{"compound": "NbWCN", "space_group": "Amm2", "method": "hybrid DFT (HSE06)", "density of states within about 0.2 eV of the Fermi energy [states/eV per atom]": 0.073}
{"compound": "C1 Ge2 Pb1 Si2", "space_group": "P3m1, no. 156", "system": "+3% (11-20) biaxial strain, out-of-plane dimension fixed", "method": "DFT (PBEsol)", "calculated Eg [eV]": 0.0}
{"compound": "Al1 Ca1 Ir2 Zr1", "space_group": "I-4m2, no. 119", "method": "DFT (PBEsol)", "remark": "without LO-TO splitting", "top zone-centre optical mode [cm-1]": 320}
{"compound": "Bi1 Co4 Mn4 Sb3", "space_group": "P-43m, no. 215", "system": "keeping the Mn4Rh4BiSb3 lattice", "method": "AM05", "density of states within about 0.4 eV of the Fermi energy [states/eV per atom]": 0.876, "spin polarization near the Fermi level [%]": 47.02, "maximum local spin moment [μB]": 3.574}
{"compound": "Ce1 O4 Sn1", "space_group": "P4/mmm, no. 123", "system": "biaxially strained by -4.5% in the (001) plane", "method": "hybrid DFT (HSE06)", "mean atomic volume [Å3/atom]": 11}
{"compound": "cubic TiAl3", "system": "biaxially strained by +0.5% in the (001) plane", "method": "HSE03", "remark": "without LO-TO splitting", "top zone-centre optical mode [cm-1]": 350}
{"compound": "Al1 B1 Te4 Zn1", "space_group": "I-4, no. 82", "method": "B1WC", "calculated Eg [eV]": 2.5}
{"compound": "Ca5 S3 Se1 Te1", "space_group": "Cm, no. 8", "system": "keeping the Sr5SeS3Te lattice", "method": "DFT (r2SCAN)", "lowest zone-center optical phonon frequency (negative if imaginary) [cm-1]": 49.74, "average ε∞": 4.695, "zero-frequency electronic refractive index (directional average)": 2.167}
{"compound": "Mo3 Ta1", "space_group": "Immm, no. 71", "method": "DFT (r2SCAN)", "density of states within about 0.4 eV of the Fermi energy [states/eV per atom]": 0.477}
{"compound": "Cr1 Pd1 Pt2", "space_group": "P4/mmm, no. 123", "method": "MACE-MPA-0 (machine-learned potential)", "remark": "without LO-TO splitting", "top zone-centre optical mode [cm-1]": 203}
{"compound": "HfMnPtRh", "space_group": "F-43m", "method": "hybrid DFT (HSE06)", "calculated Eg [eV]": 0.0}
{"compound": "Hf1 Ir2 Sc3", "space_group": "Fmm2, no. 42", "method": "DFT (PBEsol)", "lowest zone-center optical phonon frequency (negative if imaginary) [cm-1]": 95.72}
{"compound": "ScHfPtZn", "space_group": "P4mm", "method": "PET-OMAD-S (machine-learned potential)", "enthalpy of formation [eV atom⁻¹]": -0.7}
{"compound": "Cs1 K1 Te1", "space_group": "F-43m, no. 216", "method": "DFT (r2SCAN)", "length of lattice vector a [Å]": 8.636, "density ρ [g/cc]": 3.090, "mean NN distance [Å]": 3.739, "average distance between K and its 4 nearest neighbours [Å]": 3.739}
{"compound": "Rb2WOCl5", "space_group": "I4mm", "method": "DFT (PBEsol)", "mean atomic volume [Å3/atom]": 26}
{"compound": "Br3 Cs1 In1", "space_group": "Imm2, no. 44", "method": "DFT (r2SCAN)", "lowest zone-center optical phonon frequency (negative if imaginary) [cm-1]": 24.81, "average ε∞": 2.822, "zero-frequency electronic refractive index (directional average)": 1.680}
{"compound": "HfSnS4", "space_group": "Cmmm", "method": "r2SCAN+rVV10", "calculated Eg [eV]": 0.0}
{"compound": "Ba1 O8 S2 Sr1", "space_group": "R-3, no. 148", "system": "at p = 5 GPa", "method": "DFT (r2SCAN)", "remark": "without LO-TO splitting", "top zone-centre optical mode [cm-1]": 1180}
{"compound": "Hf3 Pt1 Se8", "space_group": "P-3m1, no. 164", "method": "HSE06+D3(BJ)", "calculated Eg [eV]": 0.3}
{"compound": "N2 Pt1 Y2", "space_group": "I4/mmm, no. 139", "method": "HISS+SOC", "remark": "doubtful", "calculated Eg (direct) [eV]": 0.505}
{"compound": "Ag1 S1 Sc1 Se1", "space_group": "Cm, no. 8", "system": "biaxially strained by -3% in the (010) plane", "method": "revTPSS", "calculated Eg [eV]": 0.8}
{"compound": "Ag1 Sb3", "space_group": "R-3m, no. 166", "method": "PET-OMat-S (machine-learned potential)", "enthalpy of formation [eV atom⁻¹]": 0.1}
{"compound": "spinel Zn2SiO4", "method": "DFT (r2SCAN)", "calculated Eg [eV]": 3.3, "experiment": "Zn2SiO4 (willemite, R-3): band gap = 5.4 eV"}
{"compound": "2H-AgAlO2", "method": "r2SCAN+D4", "enthalpy of formation [eV atom⁻¹]": -2.3}
{"compound": "In3Ga2AsSb4", "space_group": "R3m", "system": "-0.75% uniaxial strain along [0001]", "method": "DFT (r2SCAN)", "strain energy [meV per atom]": 0.481, "uniaxial normal stress (compression negative) [GPa]": -0.658}
{"compound": "S1 Se7 Sn4", "space_group": "P3m1, no. 156", "method": "r2SCAN+D3(BJ)", "reciprocal of the direction-averaged inverse hole effective mass [m0]": 0.556}
{"compound": "Ag2 In2 S3 Se1", "space_group": "C2, no. 5", "method": "hybrid DFT (HSE06)", "lowest zone-center optical phonon frequency (negative if imaginary) [cm-1]": 34.85}
{"compound": "Hf2TiSe6", "space_group": "C2/m", "method": "HSE06+D3(BJ)", "remark": "doubtful: it includes the strain energy of another functional's geometry", "enthalpy of formation [eV atom⁻¹]": -1.4}
{"compound": "perovskite KZnF3", "method": "PET-MAD-S 1.6 (machine-learned potential)", "mean atomic volume [Å3/atom]": 13, "experiment": "volume = 13.29 Å³/atom (diffraction)"}
{"compound": "Al3 Au2 Sr1", "space_group": "P6/mmm, no. 191", "method": "DFT (PBEsol)", "intrinsic resistivity at 300 K [μΩ-cm]": 13}
{"compound": "scheelite-type CaMoO4", "space_group": "I41/a, no. 88", "method": "hybrid DFT (HSE06)", "mean atomic volume [Å3/atom]": 13, "experiment": "volume = 12.99 Å³/atom (298 K, diffraction)"}
{"compound": "Eu2FeH6", "space_group": "Fm-3m", "system": "+1% biaxial strain in the (001) plane, other dimensions held", "method": "hybrid DFT (HSE06)", "maximum local spin moment [μB]": 6.884, "strain energy [meV per atom]": 1.010, "average in-plane stress (σxx + σyy)/2 (tensile > 0) [GPa]": 1.418}